Computed values

At the PBE level, L12 MnZn3 (Pm-3m) (spins alternating (111) planes) shows a volume per atom of 13.8 A^3/atom. Experiment gives MnZn3 (Pm-3m) a volume of 14.38 Å³/atom (diffraction).
According to PBEsol, tetragonal BaFe2HfO6 (P4/mmm) (remark: doubtful) has a net spin moment of 0.43 μB per atom.